DFT (PBEsol) run on GaNbO4 (F-43m), +0.75% uniaxial strain along [110] finished: V/N = 25.0 Å³/atom [lab value: unstrained GaNbO4 (C2): volume = 12.59 Å³/atom (diffraction)]
rev-vdW-DF2 run on orthorhombic Mn2FeNi (Pmm2, #25), P = 4 GPa finished: V/N = 10.2 Å³/atom
r2SCAN meta-GGA run on cubic TiCu2Ga (F-43m, #216) finished: V/N = 13.4 Å³/atom
PET-MAD-S 1.6 (machine-learned potential) run on trigonal ScGa3Al4N8 (P3m1, #156) finished: V/N = 11.3 Å³/atom